First-principles data

cubic ZrVRu₂ (Fm3̄m) was studied in HSE (remark: without LO-TO splitting), where its highest-frequency Γ mode without LO–TO splitting equals 228 cm⁻¹.
rhombohedral lithium nitrate (R32) was studied in vdW-DF-cx, where its ΔHf equals -1.24 eV atom⁻¹. When LiNO3 (trigonal, R-3c) is measured, the formation enthalpy is -482.3 kJ/mol, or -0.9997 eV/atom (298 K).
hexagonal scandium monoselenide (P6̄m2) was studied in rSCAN, where its cell volume per atom equals 20.6 Å³/atom. When ScSe (Fm-3m) is measured, the volume is 20.09 Å³/atom (diffraction).
Within GGA-PBEsol, tetragonal K₂AgOBr (P4/mmm) is found to have a ΔHf of -1.17 eV atom⁻¹.
Within r²SCAN, Ba2Mg2As2O (I4/mmm) is found to have a conduction-band effective mass of 0.22 m_0.
monoclinic InBrI₂ (Cm) was studied in LDA (remark: without LO-TO splitting), where its highest-frequency Γ mode without LO–TO splitting equals 245 cm⁻¹.
Within GGA-PBEsol, rock-salt TaC (Fm-3m) (-0.5% biaxial strain in the (110) plane) is found to have a cell volume per atom of 10.9 Å³/atom. In experiments on unstrained TaC (Fm-3m), the volume is 11.04 Å³/atom (diffraction).
2H-TaSe2 (P63/mmc) was studied in rev-vdW-DF2, where its electronic DOS in a window of about ±0.2 eV centered on the Fermi energy equals 0.832 states/eV per atom.